Calculations on InBN₂ (No. 115) (ε_[110] = +1%, uniaxial) with HSE06@PBE yield a calculated smallest direct gap of 1.764 eV.
Calculations on Bi2InGaO6 (P-6m2) (at 4.5 GPa) with r2SCAN meta-GGA yield a calculated smallest direct gap of 2.368 eV.
Calculations on Li2HfWO6 (R3) (-4.5% uniaxial strain along [0001]) with HSE06@PBE yield a calculated smallest direct gap of 4.983 eV.
With r2SCAN meta-GGA, we obtain for In2AlAs2Sb (P3m1) (at 3 GPa) (remark: doubtful: the gap is so narrow that the bands may be crossed or inverted) a calculated smallest direct gap of 0.054 eV.
Calculations on Sn2ZrTiO6 (P4mm) with HSEsol (remark: doubtful: the step to a band edge, which was taken from another method's bands, may not hold here) yield a calculated smallest direct gap of 3.629 eV.
Calculations on Sn₂GeSi₃N₈ (No. 6) with DFT-LDA yield a calculated smallest direct gap of 2.186 eV.
In the lab, unstrained InP (F-43m) shows a band gap of 1.34 eV (298 K). With HSE06@PBE, we obtain for zinc-blende indium monophosphide (No. 216) (under biaxial strain of +1% in the (001) plane, other dimensions fixed) a calculated smallest direct gap of 0.946 eV.
With LAK, we obtain for BaHfO₂S (No. 123) a calculated smallest direct gap of 3.121 eV.
With DFT-LDA, we obtain for SnGe₂O₆ (No. 5) (under biaxial strain of +2% in the (010) plane, other dimensions fixed) (remark: doubtful: it relaxed to a cell whose proportions differ from the given one's by over 8%) a calculated smallest direct gap of 2.363 eV.
With HSE06@PBE, we obtain for Ga₂AlP₃ (No. 156) (P3m1 ordering, 17% unlike pairs) a calculated smallest direct gap of 2.338 eV.
With r2SCAN meta-GGA, we obtain for W₂Mo₂S₇Se (No. 156) a calculated smallest direct gap of 1.672 eV.
Calculations on pyrochlore lutetium dititanate with PBE0 yield a calculated smallest direct gap of 5.102 eV.
Experimentally, ZnGeN2 (Pna21) has a band gap of 3.4 eV (vapor-liquid-solid grown, photoluminescence). With mBJ, we obtain for zinc germanium dinitride (No. 160) (remark: doubtful: the gap is so narrow that the bands may be crossed or inverted) a calculated smallest direct gap of 0.016 eV.
Measurements on unstrained Mo0.5W0.5S2 (alloy, 2H, P63/mmc) find a smallest direct gap of 1.94 eV (80 K, reflectance spectroscopy). Calculations on WMoS4 (P-6m2) (+1% uniaxial strain along [1-100]) with DFT (PBE) yield a calculated smallest direct gap of 1.500 eV.
With HSE06 hybrid DFT, we obtain for TiC₃O₈ (No. 12) (remark: doubtful: the step to a band edge, which was taken from another method's bands, may not hold here) a calculated smallest direct gap of 0.837 eV.
Calculations on YAgTe₂ (No. 113) (ε_[110] = +2%, uniaxial) with PBE0@PBE yield a calculated smallest direct gap of 2.300 eV.